DFT results

According to rev-vdW-DF2, Al$_{2}$NP in P-6m2 (remark: without LO-TO splitting) has a highest zone-center phonon frequency of 735 cm-1.
According to revPBE, ordered Sc$_{0.5}$In$_{0.5}$N in R-3m (remark: without LO-TO splitting) has a highest zone-center phonon frequency of 555 cm-1.
At the DFT-PBE level, Co$_{3}$HgC (cobalt mercury carbide) in Pm-3m (remark: without LO-TO splitting) shows a highest zone-center phonon frequency of 484 cm-1.
According to DFT-PBE, Sc$_{4}$InAlN$_{6}$ (scandium indium aluminum nitride) in C2/m (under uniaxial strain of +1% in the [001] direction) (remark: without LO-TO splitting) has a highest zone-center phonon frequency of 655 cm-1.
At the non-SCC DFTB (tight binding) level, SiO$_{2}$ in P6$_{3}$22 ((0001) in-plane biaxial strain of +1.2%) (remark: without LO-TO splitting) shows a highest zone-center phonon frequency of 1241 cm-1. Measurements on unstrained SiO2 (rutile (stishovite), P42/mnm) find a highest zone-centre phonon of 967 cm⁻¹ (Raman scattering).
At the MEAM (force field) level, hcp Al in P63/mmc (-0.8% biaxial strain in the (0001) plane) (remark: without LO-TO splitting) shows a highest zone-center phonon frequency of 294 cm-1.
According to DFT (LDA), LuOCl in P4/nmm (remark: without LO-TO splitting) has a highest zone-center phonon frequency of 567 cm-1.
At the PBE+D3(BJ) level, 1T-SnSe$_{2}$ (under uniaxial strain of -1% in the [1-100] direction) (remark: without LO-TO splitting) shows a highest zone-center phonon frequency of 242 cm-1.
According to PET-OMat-S (machine-learned potential), Co3IrSi8 in C2/m (remark: without LO-TO splitting) has a highest zone-center phonon frequency of 375 cm-1.
At the PET-OMAD-S (machine-learned potential) level, R8 Si in R-3 (at 7.5 GPa) (remark: without LO-TO splitting) shows a highest zone-center phonon frequency of 537 cm-1. When Si (diamond, Fd-3m) at ambient pressure is measured, the highest zone-centre phonon is 520.2 cm⁻¹ (single crystal, 298 K, Raman scattering).
At the PBE+D3(BJ) level, CdI2-type MgI$_{2}$ (sheared by +2.25% between the [1-100] and [11-20] axes) (remark: without LO-TO splitting) shows a highest zone-center phonon frequency of 267 cm-1.
At the MACE-MPA-0 (machine-learned potential) level, CuGaO$_{2}$ (copper gallium oxide) in P3m1 (remark: without LO-TO splitting) shows a highest zone-center phonon frequency of 556 cm-1. Experimentally, CuGaO2 (rhombohedral delafossite, R-3m) has a highest zone-centre phonon of 729 cm⁻¹ (Raman spectroscopy).
According to DFT-r2SCAN, HgS (mercury sulfide) in P6$_{3}$mc (remark: without LO-TO splitting) has a highest zone-center phonon frequency of 282 cm-1. Experimentally, HgS (P3121) has a highest zone-centre phonon of 342 cm⁻¹ (Raman and infrared spectroscopy).
According to DFT-PBEsol, a sheet of HfSe2 (remark: without LO-TO splitting) has a highest zone-center phonon frequency of 226 cm-1.
According to SevenNet-0 (machine-learned potential), Ge$_{3}$Zr$_{2}$TiO$_{9}$ in Amm2 (remark: without LO-TO splitting) has a highest zone-center phonon frequency of 780 cm-1.
At the PET-MAD-S 1.6 (machine-learned potential) level, ordered HgS$_{0.125}$Se$_{0.375}$Te$_{0.5}$ in C2/m (remark: without LO-TO splitting) shows a highest zone-center phonon frequency of 163 cm-1.
According to r2SCAN+D4, alpha′-Ag3In in Pm-3m (remark: without LO-TO splitting) has a highest zone-center phonon frequency of 153 cm-1.
At the DFT-PBEsol level, ordered Hf$_{0.5}$Zr$_{0.5}$O$_{2}$ in Pmmn (remark: without LO-TO splitting) shows a highest zone-center phonon frequency of 663 cm-1.
According to GFN1-xTB (tight binding), Mo3VS8 in Pmm2 (remark: doubtful: it relaxed to a cell whose proportions differ from the given one's by over 8%; without LO-TO splitting) has a highest zone-center phonon frequency of 409 cm-1.
According to DFT (LDA), CuAsPCl in P3m1 (in the unit cell of CuSbPCl) (remark: without LO-TO splitting) has a highest zone-center phonon frequency of 330 cm-1.
At the DFT-PBEsol level, GeSi$_{2}$ in Imm2 (at 1 GPa) (remark: without LO-TO splitting) shows a highest zone-center phonon frequency of 486 cm-1.
At the PET-MAD-S 1.6 (machine-learned potential) level, Ge$_{5}$Si in Imm2 (under uniaxial strain of -3% in the [100] direction) (remark: without LO-TO splitting) shows a highest zone-center phonon frequency of 395 cm-1.
At the PET-MAD-S 1.6 (machine-learned potential) level, NaAlMo2O8 in P2 (remark: without LO-TO splitting) shows a highest zone-center phonon frequency of 898 cm-1.
According to DFT-PBE, a sheet of GaSbSe2Te (+1.5% biaxial strain in its plane) (remark: without LO-TO splitting) has a highest zone-center phonon frequency of 203 cm-1.